- zircon (ZrSiO4), biaxially strained by +1% in the (110) plane: DFT (r2SCAN) lattice parameter a 6.618 Å, unit cell dimension c 6.056 Å, crystal density 4.592 g/cc, mean distance to the closest neighbouring atom 1.714 Å, distance from oxygen to the closest atom in its first coordination shell 1.630 Å, longest O bond length in the first coordination shell 1.630 Å; vs measured: unstrained ZrSiO4 (zircon, I41/amd): a = 6.604, c = 5.979 Å (298 K, X-ray diffraction), density = 4.69 g/cm³ (high type)
- Na3SeO4F (P-43m): hybrid DFT (HSE06) lattice parameter a 5.040 Å, crystal density 2.996 g/cc, mean distance to the closest neighbouring atom 1.997 Å
- Na2PbI4 (Cmmm): DFT (r2SCAN) lattice parameter a 9.139 Å, unit cell dimension b 13.03 Å, unit cell dimension c 4.599 Å, crystal density 4.613 g/cc, mean distance to the closest neighbouring atom 3.244 Å, distance from sodium to the closest atom in its first coordination shell 3.242 Å
- Pd2MgSb (Immm): DFT (r2SCAN) lattice parameter a 4.589 Å, unit cell dimension b 4.602 Å, unit cell dimension c 6.473 Å, crystal density 8.719 g/cc, mean distance to the closest neighbouring atom 2.807 Å, Pd–neighbour distance averaged over the 8 closest atoms 2.810 Å
- PtZr6Si2 (P-62m): DFT (r2SCAN) lattice parameter a 7.581 Å, unit cell dimension c 3.624 Å, crystal density 7.352 g/cc, mean distance to the closest neighbouring atom 2.800 Å
- InGa4PAs4 (R3m), at 2 GPa: hybrid DFT (HSE06) lattice parameter a 4.008 Å, unit cell dimension c 49.32 Å, crystal density 5.261 g/cc, mean distance to the closest neighbouring atom 2.429 Å, distance from indium to the closest atom in its first coordination shell 2.539 Å, longest In bond length in the first coordination shell 2.608 Å
- In3NAs2 (P3m1), ε_[0001] = -3%, uniaxial: DFT-PBEsol lattice parameter a 4.066 Å, unit cell dimension c 9.777 Å, crystal density 6.030 g/cc, mean distance to the closest neighbouring atom 2.389 Å, distance from arsenic to the closest atom in its first coordination shell 2.548 Å, longest As bond length in the first coordination shell 2.599 Å
- Hf2CN4 (P-3m1): DFT (r2SCAN) lattice parameter a 3.515 Å, unit cell dimension c 8.040 Å, crystal density 8.205 g/cc, mean distance to the closest neighbouring atom 1.716 Å
- Hf2Sn (Cmmm): DFT (r2SCAN) lattice parameter a 4.473 Å, unit cell dimension b 14.16 Å, unit cell dimension c 4.074 Å, crystal density 12.24 g/cc, mean distance to the closest neighbouring atom 3.015 Å, distance from hafnium to the closest atom in its first coordination shell 2.999 Å
- coesite (silica) (C2/c), biaxially strained by +0.5% in the (010) plane: DFT (r2SCAN) lattice parameter a 7.184 Å, unit cell dimension b 12.37 Å, unit cell dimension c 7.170 Å, crystal density 2.881 g/cc, mean distance to the closest neighbouring atom 1.612 Å, distance from silicon to the closest atom in its first coordination shell 1.601 Å; vs measured: SiO2 (coesite, C2/c): a = 7.143, c = 12.36 Å (296 K, monoclinic setting with gamma = 120 deg, X-ray diffraction, on the paper's own axes); unstrained SiO2 (α tridymite, C2/c): density = 2270 kg/m³, or 2.27 g/cm³
- B3As2Sb (Imm2), biaxially strained by +1.2% in the (010) plane: DFT (r2SCAN) lattice parameter a 3.536 Å, unit cell dimension b 10.45 Å, unit cell dimension c 5.009 Å, crystal density 5.457 g/cc, mean distance to the closest neighbouring atom 2.108 Å, distance from boron to the closest atom in its first coordination shell 2.079 Å
- GaIn2As3 (Imm2): DFT (r2SCAN) lattice parameter a 4.209 Å, unit cell dimension b 12.64 Å, unit cell dimension c 5.970 Å, crystal density 5.481 g/cc, mean distance to the closest neighbouring atom 2.520 Å
- InGaO3 (Cmc21), +0.75% uniaxial strain along [100]: r²SCAN+D3(BJ) lattice parameter a 3.284 Å, unit cell dimension b 14.62 Å, unit cell dimension c 5.130 Å, crystal density 6.270 g/cc, mean distance to the closest neighbouring atom 1.911 Å, distance from gallium to the closest atom in its first coordination shell 1.807 Å
- CH5NO2 (Pc): r²SCAN+D3(BJ) (remark: doubtful) lattice parameter a 3.613 Å; vs measured: a = 3.775, b = 4.674, c = 9.095 Å (single crystal, 200 K, single-crystal X-ray diffraction, on the paper's own axes)
- Ga2Al3P3As2 (R3m), +0.5% biaxial strain in the (0001) plane: DFT (r2SCAN) lattice parameter a 3.945 Å, unit cell dimension c 47.95 Å, crystal density 3.570 g/cc, mean distance to the closest neighbouring atom 2.392 Å, distance from phosphorus to the closest atom in its first coordination shell 2.367 Å, longest P bond length in the first coordination shell 2.400 Å
- V3Ba2O9 (P21), biaxially strained by +0.5% in the (001) plane: DFT (r2SCAN) lattice parameter a 8.356 Å, unit cell dimension b 5.926 Å, unit cell dimension c 9.337 Å, crystal density 4.513 g/cc, mean distance to the closest neighbouring atom 1.835 Å, distance from barium to the closest atom in its first coordination shell 2.632 Å; vs measured: V3Ba2O9 (P21): a = 8.117, b = 5.97, c = 9.29 Å (single crystal, single-crystal diffraction, on the paper's own axes)